DFT results

[SevenNet-l3i5 (machine-learned potential)] AlGa2YN4 (P-42m): c44 = 72.81 GPa
[MACE-MPA-0 (machine-learned potential)] BiAg4 (Ccce): E_f = 0.12 eV per atom
[PBE] HfO2 (P42/nmc), +4.5% biaxial strain in the (001) plane: electron band mass = 0.75 m0
[SevenNet-l3i5 (machine-learned potential)] Mo2WZrN4 (P-3m1), -1.5% (11-20) biaxial strain: average volume per atom = 10.7 Å3/atom
[PBE] CuMn5Se6 (R-3) (remark: not the ground state; doubtful): c = 17.64 angstrom
[PBEsol] NiAs-type PdSb, at 1 GPa: cell length a = 4.073 angstrom, c = 5.561 angstrom, density = 9.486 g/cm^3, avg. NN distance rNN = 2.732 angstrom, distance from palladium to the closest atom in its first coordination shell = 2.732 angstrom, longest Pd–neighbour distance in the first coordination sphere = 2.780 angstrom [measured: PdSb (sudburyite, P63/mmc) at ambient pressure: a = 4.083, c = 5.602 Å, density 9.37 g/cm³]
[BLYP] VGaAg2Te4 (I-4), uniaxial strain ε = +3% along [001]: magnetization M = 0.25 μ_B/atom
[RPBE] MoHfCN (R3m): N(E) within ~0.2 eV of EF = 0.397 states/eV per atom, average Fermi velocity = 5.047 10⁵ m/s
[r²SCAN+rVV10] Sn2Ge2SSe3 (Pm), -3% (001) biaxial strain: E(ε) − E(0) = 13.58 meV/atom, ⟨σ∥⟩ (tension positive) = -3.006 GPa
[PBEsol] ordered AlP0.5As0.5 (R3m): calculated VBM–CBM gap = 1.30 eV
[PBEsol] C14 Zn2Ti, +3% biaxial strain parallel to (0001), zero out-of-plane strain (remark: doubtful): N(E) within ~0.4 eV of EF = 1.129 states/eV per atom
[PBEsol] AlFeLa2O6 (R-3), uniaxial strain ε = -3% along [0001]: average volume per atom = 10.7 Å3/atom
[PET-OMat-S (machine-learned potential)] CoPtOSe (R3m), -0.8% (0001) biaxial strain: E(ε) − E(0) = 1.022 meV/atom, ⟨σ∥⟩ (tension positive) = -1.378 GPa
[PET-OMat-S (machine-learned potential)] CoNi2GeAl2 (P4mm), uniaxial strain ε = -2.4% along [110]: average volume per atom = 12.1 Å3/atom
[PW91] TiGeO4 (Cmmm), +2% biaxial strain in the (100) plane, other dimensions held: calculated minimum vertical band gap = 1.069 eV
[PET-MAD-S 1.6 (machine-learned potential)] ZnCuMg (Imma), +1.6% biaxial strain parallel to (001), zero out-of-plane strain: E(ε) − E(0) = 4.381 meV/atom, ⟨σ∥⟩ (tension positive) = 2.852 GPa
[PET-OMAD-S (machine-learned potential)] ordered CdSe0.5Te0.5 (R-3m), uniaxial strain ε = +2.4% along [0001]: E(ε) − E(0) = 2.218 meV/atom, uniaxial stress (tension positive) = 1.113 GPa
[revPBE] cubic K2SeBr6 (Fm-3m): electron band mass = 0.52 m0
[MACE-MPA-0 (machine-learned potential)] InAl3AsBi3 (Cm), +2.4% biaxial strain in the (001) plane: E(ε) − E(0) = 6.044 meV/atom, ⟨σ∥⟩ (tension positive) = 1.256 GPa
[HSE06@PBE] scheelite-type NaO4I (I41/a), +3% (001) biaxial strain: calculated VBM–CBM gap = 3.93 eV
[r2SCAN] Al4P2AsSb (Pmm2), -1% uniaxial strain along [010]: E(ε) − E(0) = 0.898 meV/atom, uniaxial stress (tension positive) = -1.222 GPa
[HSE06] BiMn2I (P3m1): calculated minimum vertical band gap = 1.320 eV, largest local magnetic moment (spin contribution) = 4.393 μ_B
[PBEsol] Al3B5N8 (Cm), +2% uniaxial strain along [100]: E(ε) − E(0) = 4.551 meV/atom, uniaxial stress (tension positive) = 9.667 GPa
[r2SCAN] Cs2LiSbI6 (Fm-3m), at 3 GPa: calculated VBM–CBM gap = 1.85 eV
[PET-OMat-S (machine-learned potential)] ordered Sc0.5Al0.5N (R3m), -0.75% (10-10) biaxial strain: E(ε) − E(0) = 1.267 meV/atom, ⟨σ∥⟩ (tension positive) = -2.216 GPa
[PBE] Ga5CoY (P4/mmm), at 1.5 GPa: cell length a = 4.204 angstrom, c = 6.797 angstrom, density = 6.861 g/cm^3, avg. NN distance rNN = 2.609 angstrom, distance from cobalt to the closest atom in its first coordination shell = 2.464 angstrom, longest Co–neighbour distance in the first coordination sphere = 2.464 angstrom [measured: Ga5CoY (HoCoGa5-type tetragonal, P4/mmm) at ambient pressure: a = 4.213, c = 6.793 Å (single crystal, 296 K, single-crystal X-ray diffraction)]
[PBE] ordered PbS0.5Se0.5 (Pmmm): cell length a = 4.315 angstrom, b = 8.636 angstrom, c = 12.26 angstrom, density = 7.643 g/cm^3, avg. NN distance rNN = 3.025 angstrom, smallest separation between any lead atom and another atom = 3.002 angstrom
[r2SCAN] TlYO3 (R32): electron band mass = 0.29 m0
[PBEsol] ordered In0.5Al1.5O3 (R3), +1.5% (10-10) biaxial strain: electron band mass = 0.34 m0
[rev-vdW-DF2] TaWTe4 (P-6m2): E_f = -0.17 eV per atom
[LDA] WRb2Cl6 (Fm-3m): N(E) within ~0.2 eV of EF = 1.282 states/eV per atom
[PBE+D3(BJ)] ordered W0.25Mo0.75S2 (P-6m2), -1% (0001) biaxial strain: cell length a = 3.118 angstrom, c = 24.25 angstrom, density = 5.922 g/cm^3, avg. NN distance rNN = 2.394 angstrom, distance from sulfur to the closest atom in its first coordination shell = 2.392 angstrom, longest S–neighbour distance in the first coordination sphere = 2.400 angstrom